{"formula": "monoclinic Co-Pt-Ni-Al compound CoPtNiAl3", "sg": "C2/m", "case": "(110) surface plane, 9.7 Å film", "xc": "DFT (PBE)", "N(E) within ~0.2 eV of EF [states/eV per atom]": 0.492, "largest on-site spin moment [μB]": 0.000}
{"formula": "beta-cristobalite SiO2", "sg": "I-42d", "case": "F dopant on an O site, 1 in 16", "xc": "r2SCAN meta-GGA", "calculated largest energy gap near the Fermi level [eV]": 4.822, "calculated energy separation between the highest filled and lowest empty states [eV]": 0.624, "lab value": "undoped SiO2 (phase not stated): band gap = 8.8 eV"}
{"formula": "ScAlN2", "sg": "P3m1", "case": "(11-20) surface, 5.0 Å film", "xc": "DFT (PBEsol)", "calculated Eg [eV]": 1.76}
{"formula": "hexagonal magnesium zinc oxide MgZn2O3", "sg": "P63mc", "case": "neutral Mg-site vacancy, 48-atom cell, from the pure elements", "xc": "PET-OMat-S+D3(BJ) (machine-learned potential)", "formation energy [eV]": 8.09}
{"formula": "HfTiSi4", "sg": "P21/m", "xc": "r2SCAN meta-GGA", "remark": "doubtful: it includes the strain energy of another functional's geometry", "formation energy per atom [eV atom⁻¹]": -0.54}
{"formula": "Ge2SSe", "sg": "Pmc21", "case": "sheet, 2 layers", "xc": "rVV10", "remark": "doubtful", "ionization energy [eV]": 4.83, "lab value": "Ge2SSe (alloy, Pnma): ionisation energy = 5.6 eV (XPS)"}
{"formula": "rhombohedral ordered In0.5Ga0.5Se0.5Te0.5", "sg": "R3m", "case": "ultrathin sheet, 1 layer", "xc": "optB88-vdW", "remark": "doubtful", "electron affinity [eV]": 4.70}
{"formula": "hexagonal lanthanum iridium germanide LaIr3Ge2", "sg": "P6/mmm", "case": "neutral Ir-site vacancy, 36-atom cell", "xc": "r2SCAN meta-GGA", "N(E) within ~0.4 eV of EF [states/eV per atom]": 0.374}
{"formula": "orthorhombic Si2GeO6", "sg": "C222", "xc": "DFT (PBE)", "remark": "doubtful: the cell and its end members may not have kept one structure", "energy relative to the composition-weighted average of SiO2 and GeO2 in their P6222 forms [meV/atom]": 4.036}
{"formula": "L21 LuAu2In", "case": "Zn dopant on an Au site, 1 in 16", "xc": "DFT (PBE)", "energy of substitution [eV]": 0.74}
{"formula": "W2GeSi3", "sg": "Pm", "case": "neutral Si-on-W antisite (next to 2 Ge and 8 Si), 24-atom cell", "xc": "DFT (PBEsol)", "N(E) within ~0.4 eV of EF [states/eV per atom]": 0.303}
{"formula": "rhombohedral ordered Sc0.6In0.2Al0.2N", "sg": "R3m", "case": "neutral Al-on-Sc antisite defect (site 3 of 3), 30-atom cell, from the pure elements", "xc": "PET-OMat-S (machine-learned potential)", "formation energy [eV]": 2.06}
{"formula": "graphite (C)", "sg": "P63/mmc", "case": "neutral monovacancy (site 1 of 2), 36-atom cell", "xc": "DFT-LDA", "remark": "doubtful: the moment doesn't fit the electron count, so bands are partly filled on this k-mesh", "calculated energy separation between the highest filled and lowest empty states [eV]": 0.000}
{"formula": "hexagonal SnSSe", "sg": "P-6m2", "xc": "HSE06 hybrid DFT", "calculated Eg [eV]": 0.00, "lab value": "SnSSe (alloy, P-3m1): band gap = 1.59 eV (nanostructure, diffuse reflectance)"}
{"formula": "Ti4Ni4SiGe3", "sg": "P-43m", "xc": "PBE0", "calculated Eg [eV]": 1.60}
{"formula": "tetragonal Rh-Cu-Al compound RhCuAl4", "sg": "I422", "case": "(100) surface plane, 9.0 Å film", "xc": "DFT (PBEsol)", "surface energy σ [J/m^2]": 1.71}